Q: What does optB88-vdW give for a 2D sheet of PdTeI2 [P21/m] (2 ML)?
A: The EA is 5.57 eV.

Q: What does GGA-PBEsol give for the (110) surface of TaSe4 [P4/mcc] (8.3 Å film)?
A: The surface energy is 0.18 J/m^2.

Task: estimate the HSE result for InAl5P2Sb4 [Cm].
Answer: formation energy per atom -0.33 eV atom⁻¹

Q: What does WC give for B-ditantalum pentoxide(001) surface (8.0-Å-thick slab)?
A: The EA is 5.29 eV.
In experiments on Ta2O5 (phase not stated), the electron affinity is 3.3 eV.

Q: What does DFT-LDA give for Ir2YO6(11-20) surface [P-31m] (10.4-Å-thick slab) (remark: not the ground state; doubtful: the cells may differ in a second way, such as a distortion that only some of them made, so their differences needn't come from the stated change)?
A: The largest atomic spin magnetic moment is 0.001 μ_B.

Q: What does r²SCAN give for Ba incorporated on the Y sublattice (BaY) (site 1 of 2) in hexagonal GaYO3 [P63cm] (sublattice concentration 1/6)?
A: The cell length a is 6.153 Å, the unit cell dimension c is 11.75 Å, the mean dopant–neighbour distance over the 7 closest atoms is 2.634 Å and the relative change in mean atomic volume is 4.523 %.

Task: estimate the HSE result for As incorporated on the S sublattice (AsS) (next to 1 Cu, 2 In and 1 Sn) in SnInCuS4 [Imma] (sublattice concentration 1/16).
Answer: calculated largest energy gap near the Fermi level 0.591 eV and calculated energy gap between occupied and unoccupied states 0.000 eV
Measurements on undoped SnInCuS4 (alloy, Fd-3m) find a band gap of 1.52 eV (UV-vis-NIR spectroscopy).

Q: What does DFT-LDA give for a (10-10) slab of BiSrNa (thickness ≈ 7 Å, indices referred to the ordered cell, Ba substituted for the outermost Sr)?
A: The valence band maximum below the vacuum level is 3.03 eV.

Q: What does HSE give for GaZn3AgS5 [P1]?
A: The calculated largest energy gap near the Fermi level is 2.863 eV and the calculated energy gap between occupied and unoccupied states is 2.863 eV.

Q: What does r²SCAN give for a neutral Mo-on-Ni antisite defect (MoNi) in NiMoSrP2 [I-4m2] (25-site supercell)?
A: The DOS within ~0.4 eV of E_F is 0.521 states/eV per atom.

Task: estimate the AM05 result for Ga4Rh5Fe(110) surface [P4/mmm] (4.2-Å-thick slab).
Answer: workfunction 4.62 eV

Task: estimate the r²SCAN+D3(BJ)-ATM result for Se incorporated on the P sublattice (SeP) (next to 6 Rh and 3 Ti) in RhTiP [P31m] (sublattice concentration 1/9).
Answer: DOS within ~0.4 eV of E_F 0.576 states/eV per atom